DFT results

MgCd5Pt4Au2 [I4/mmm] was studied in DFT (PBEsol), where its bulk modulus equals 143 GPa. SrOCl [C2/m, monoclinic] (using the CaOCl cell parameters) was studied in HSE06+BSE, where its binding energy of the first direct exciton equals 2.956 eV. ScMn2Si2 [I4/mmm, tetragonal] (using the DyMn2Si2 cell parameters) was studied in DFT (PBEsol), where its density of states within about 0.2 eV of the Fermi energy equals 0.594 states/eV per atom, its DOS spin polarization near EF equals -15.20 % and its maximum spin magnetic moment on a single atom equals 1.778 Bohr magnetons. KAs4O6Br [P6/mmm] was studied in DFT (PBEsol), where its c33 equals 32.48 GPa, its c44 equals 2.07 GPa and its ν (Hill average) equals 0.326. Within DFT (PBEsol), Mg3RhCu2 [P4/mmm] is found to have a c33 of 106.5 GPa, a c44 of 68.79 GPa, a ν (Hill average) of 0.298, a longitudinal wave velocity of the polycrystalline aggregate of 5.080 km s⁻¹, a S-wave velocity of the polycrystalline material of 2.727 km s⁻¹ and a Debye characteristic temperature from elastic data of 368.0 K. Within PET-MAD-S 1.6 (machine-learned potential), NiGe [P213] is found to have a lowest Γ-point phonon frequency excluding acoustic modes (imaginary reported as negative) of 87.80 cm⁻¹. Within HSE06 hybrid DFT, SiSe2 [I-42d, tetragonal] is found to have a computed electronic band gap of 3.42 eV. In experiments on SiSe2 (phase not stated), the band gap is 2.4 eV. Sr2ZnO3 [Imm2, orthorhombic] (using the Sr2CdO3 cell parameters) was studied in HSE06 hybrid DFT, where its computed smallest direct gap equals 3.236 eV. RuNi2Cu [P-6m2] was studied in HISS, where its computed electronic band gap equals 0.00 eV. Within MACE-MPA-0 (machine-learned potential), BaCaPt2O6 [Amm2, orthorhombic] is found to have a V/N of 13.1 Å³/atom. Within HISS, CaPd2Sn [C2/m, monoclinic] is found to have a V/N of 21.4 Å³/atom. Cd2SnSiAs4 [I-4, tetragonal] was studied in SOGGA, where its G_VRH equals 27.09 GPa, its Young's modulus (Voigt–Reuss–Hill average) equals 71.05 GPa, its highest Gamma-point phonon wavenumber of the calculated cell equals 375.2 cm⁻¹, its mixing enthalpy with respect to I-42d CdSiAs2 and I-42d CdSnAs2 equals 2.599 meV per atom, its ν (Hill average) equals 0.311 and its longitudinal wave velocity of the polycrystalline aggregate equals 4.255 km s⁻¹. Within DFT (PBEsol), FePtAgNi5 [P4/mmm, tetragonal] (remark: without LO-TO splitting) is found to have a highest optical phonon frequency at Γ of 283 cm⁻¹. Within OFR2, HfMnAu4 [C2/m, monoclinic] is found to have a computed electronic band gap of 0.00 eV. Within SevenNet-0 (machine-learned potential), In4Bi2SbSe [I-42m, tetragonal] is found to have a Debye characteristic temperature from elastic data of 117.8 K. Within DFT-LDA, Sn3S4Se2 [P3m1, trigonal] is found to have a computed smallest direct gap of 1.094 eV. MgGaPO [Pca21, orthorhombic] was studied in HSE06 hybrid DFT, where its computed electronic band gap equals 2.58 eV. Within r2SCAN meta-GGA, cuprite (Cu2O) (+3% (110) biaxial strain) is found to have a V/N of 12.8 Å³/atom. In experiments on unstrained Cu2O (Pn-3m), the volume is 12.96 Å³/atom (diffraction). GeS2O8 [C2/m, monoclinic] was studied in r2SCAN+rVV10, where its harmonic mean of the directional hole effective masses equals 4.603 m0. Within DFT-LDA, Ti6AlIn2N3 [C2/m] is found to have a density of states within about 0.4 eV of the Fermi energy of 0.540 states/eV per atom. Within PET-MAD-S 1.6 (machine-learned potential), InScAl6N8 [P3m1] is found to have a V/N of 11.5 Å³/atom. Within r2SCAN meta-GGA, Ni3In [Pm-3m, cubic] (+2% axial strain in the [110] direction) is found to have a V/N of 12.7 Å³/atom. Within DFT (PBEsol), AgIn [Cmcm] (remark: doubtful) is found to have an average electron speed at the Fermi level of 10.55 10⁵ m/s. Within DD-RSH-CAM, SrCa2P2 [P-3m1, trigonal] is found to have a computed electronic band gap of 2.57 eV. Cs2SrH4 [I4/mmm, tetragonal] was studied in DFT (PBEsol), where its lowest Γ-point phonon frequency excluding acoustic modes (imaginary reported as negative) equals 42.27 cm⁻¹. LiCuSe [F-43m, cubic] was studied in r2SCAN meta-GGA, where its harmonic mean of the directional hole effective masses equals 0.353 m0. Within OFR2, Mg2ZnCdTe4 [Pm, monoclinic] (-1.2% (001) biaxial strain) is found to have a V/N of 31.5 Å³/atom. Within LDA (VWN), Ti5Ta [P-62m, hexagonal] is found to have a density of states within about 0.2 eV of the Fermi energy of 1.526 states/eV per atom. HfPt3 [Pm-3m] (on the lattice of VPt3) was studied in r2SCAN meta-GGA, where its average nearest-neighbour interatomic distance equals 2.757 Å and its ⟨d⟩ from the Hf site to its 12 NNs equals 2.757 Å. CaCdAsH [P63mc] (+0.5% uniaxial strain along [11-20]) was studied in B1WC, where its computed electronic band gap equals 1.90 eV. Within mBEEF, RbNaMgSe2 [I-4m2, tetragonal] is found to have a computed electronic band gap of 2.96 eV. Within DFT (PBEsol), Ti3ReNi2 [P4/mmm, tetragonal] (remark: without LO-TO splitting) is found to have a highest optical phonon frequency at Γ of 306 cm⁻¹.